Computed values

formula & space group & system & measured & functional & result \\
\hline
ZrSi2 & Fddd & +3% biaxial strain in the (001) plane & unstrained ZrSi2 (Cmcm): volume = 16.79 Å³/atom (diffraction) & PBEsol & volume 17.0 A^3/atom \\
Pb4 Si1 Sn5 & No. 160 & - & - & r²SCAN+rVV10 & electronic density of states near the Fermi level (within about 0.2 eV) 0.203 states/eV per atom \\